First-principles data

crystal; symmetry; case; method; result; experiment
WTiO4; Cmmm, #65; (100)-plane biaxial strain: -1%; DFT (PBEsol); "a-axis lattice constant 6.647 Å; lattice parameter b 6.782 Å; lattice constant c 2.806 Å; ρ_calc 7.763 g/cm3; average distance from each atom to its closest neighbor 1.958 Å; minimum first-shell distance around O 1.951 Å"; -
Ti3PtSi4; Pm; +1% uniaxial strain along [010]; DFT (PBE); "a-axis lattice constant 4.952 Å; lattice parameter b 3.769 Å; lattice constant c 6.415 Å; ρ_calc 6.257 g/cm3; average distance from each atom to its closest neighbor 2.486 Å; minimum first-shell distance around Si 2.449 Å"; -
Ti3NbCo12; Cmmm, #65; (010)-plane biaxial strain: -1.5%; DFT (PBEsol); "a-axis lattice constant 6.967 Å; lattice parameter b 10.11 Å; lattice constant c 4.927 Å; ρ_calc 9.027 g/cm3; average distance from each atom to its closest neighbor 2.454 Å; minimum first-shell distance around Co 2.446 Å"; -
manganese sulphate; Cmcm, #63; uniaxially strained by +2.4% along [010]; DFT (PBE); "a-axis lattice constant 5.296 Å; lattice parameter b 8.373 Å; lattice constant c 6.884 Å; ρ_calc 3.285 g/cm3; average distance from each atom to its closest neighbor 1.593 Å; minimum first-shell distance around S 1.473 Å"; "MnSO4 (Cmcm): a = 5.267, b = 8.046, c = 6.848 Å (diffraction, on the paper's own axes); unstrained MnSO4 (α, Cmcm): density = 3.47 g/cm³ (X-ray density, from lattice constants)"